1. tetragonal NbCo2Ru [P4/mmm]: WC ΔHf -0.19 eV/atom
2. KI [Pm-3m]: PBEsol hole effective mass mh* harmonically averaged over directions 0.771 m_e
3. TiSnS4, sheet, +3% uniaxial strain along a shortest lattice vector, other dimensions held: PBE E_strained − E_unstrained 6.324 meV per atom, σ2D (uniaxial, tensile positive) 1.942 N/m
4. Li4AgBr5 [I4/mmm], at 1 GPa: optB88-vdW electron band mass 0.38 m_e
5. AlInO3 [R-3]: r²SCAN hole effective mass mh* harmonically averaged over directions 2.197 m_e
6. W2Mo5N7 [P-6m2], +3% biaxial strain in the (0001) plane, other dimensions held: r²SCAN (remark: doubtful) E_strained − E_unstrained 44.15 meV per atom
7. cubic MnGa4 [Im-3m]: PBE unit cell dimension a 5.611 Å, mass per unit volume 6.276 g/cc, average nearest-neighbor distance 2.430 Å, shortest bond length from Ga to its first coordination sphere 2.430 Å, longest Ga bond length in the first coordination shell 2.430 Å [experimental value: a = 5.596 Å (cubic PtHg4 type, 300 K, powder X-ray diffraction)]
8. WC-type niobium(III) nitride, +1% (0001) biaxial strain, out-of-plane dimension fixed: LDA calculated energy band gap 0.00 eV [experimental value: unstrained NbN (δ, cubic, Fm-3m): band gap = 0 eV (a metal, no gap)]
9. Ba4Bi3 [I-43d], -1.5% biaxial strain in the (111) plane: PBEsol (remark: doubtful) electronic DOS in a window of about ±0.4 eV centered on the Fermi energy 0.609 states/eV per atom
10. matlockite-type CaFCl: GW (G₀W₀@PBEsol) calculated minimum direct band gap 8.905 eV
11. tetragonal calcium iridate (CaIrO3) [I4/mcm]: LDA electronic DOS in a window of about ±0.2 eV centered on the Fermi energy 0.499 states/eV per atom
12. monoclinic PbBi [C2/m], +1% [100] uniaxial strain: PBEsol electronic DOS in a window of about ±0.2 eV centered on the Fermi energy 0.536 states/eV per atom
13. monoclinic Co2Ag3Cu [P2/m]: PET-OMat-S (machine-learned potential) bulk elastic modulus 111 GPa
14. chalcopyrite-type zinc germanium diphosphide, +1% [001] uniaxial strain: PBEsol atomic volume 19.8 A^3/atom [experimental value: unstrained ZnGeP2 (I-42d): volume = 20.05 Å³/atom (diffraction)]
15. tetragonal Li3NbO8 [I-42m]: PBEsol electron band mass 0.89 m_e
16. monoclinic Sc3AlO6 [Cm]: MACE-MPA-0+D3(BJ) (machine-learned potential) lowest optical phonon frequency at Γ (imaginary shown as negative) 57.98 1/cm
17. cubic Cd2C [Fm-3m]: LDA bulk elastic modulus 112 GPa
18. triclinic CdSnSiGeO7 [P1], biaxially strained by -2% in the (001) plane: PBE E_strained − E_unstrained 7.041 meV per atom, avg. in-plane stress (+ = tension) -4.239 GPa
19. cubic TiWMoNi [F-43m]: PBE unit cell dimension a 6.178 Å, mass per unit volume 10.88 g/cc, average nearest-neighbor distance 2.675 Å
20. monoclinic ZrTi6PtSi8 [Pm], +2.25% [001] uniaxial strain: r²SCAN longest Si bond length in the first coordination shell 3.335 Å, ⟨ε⊥⟩ -0.626 %
21. trigonal ordered Mg0.25Zn0.75S0.5Se0.5 [P3m1], under an applied pressure of 2 GPa: PBE+D3(BJ) atomic volume 21.1 A^3/atom
22. rhombohedral gallium monophosphide (GaP) [R-3m], -2.4% (10-10) biaxial strain, out-of-plane dimension fixed: PBE (remark: doubtful) average high-frequency dielectric constant 12.17, n∞ (orientational average) 3.489 [experimental value: unstrained GaP (cubic, F-43m): electronic permittivity = 9.11; unstrained GaP (zincblende, F-43m): refractive index = 3.32 (at 299792 nm, at 1 THz)]
23. trigonal GaAl2As3 [P3m1], in the GaAl2P3 lattice: PET-MAD-S 1.6 (machine-learned potential) stiffness matrix element C44 35.34 GPa
24. rhombohedral Li2ZrWO6 [R3]: mBJ calculated minimum direct band gap 4.264 eV
25. triclinic NaCoMo2O8 [P-1]: PBE+U ΔHf -1.92 eV/atom
26. tetragonal Sb2Te [P4/nmm]: LDA electronic DOS in a window of about ±0.2 eV centered on the Fermi energy 0.518 states/eV per atom
27. trigonal VSiCSn [P3m1]: PBEsol mass per unit volume 5.043 g/cc, average nearest-neighbor distance 2.070 Å, unit cell dimension a 3.324 Å, lattice constant c 7.217 Å, mean distance d_avg of the 4 nearest atoms from the V site 2.597 Å
28. orthorhombic ZrMoSi4 [Cmme]: PET-OMAD-S (machine-learned potential) ΔHf -0.51 eV/atom
29. CoPt3Si8 [Cmmm], +1.5% uniaxial strain along [001]: PBE calculated energy band gap 0.00 eV
30. tetragonal In2AlSb3 [I-4m2]: LDA calculated energy band gap 0.26 eV
31. GaPO4 [C2221]: PBEsol (remark: doubtful: it includes the strain energy of another functional's geometry) ΔHf -2.06 eV/atom [experimental value: GaPO4 (trigonal, P3121): formation enthalpy = -1413 kJ/mol]
32. LuFeAl2O6 [P4/mmm], at 2.5 GPa: PBE net magnetization 0.50 Bohr magnetons per atom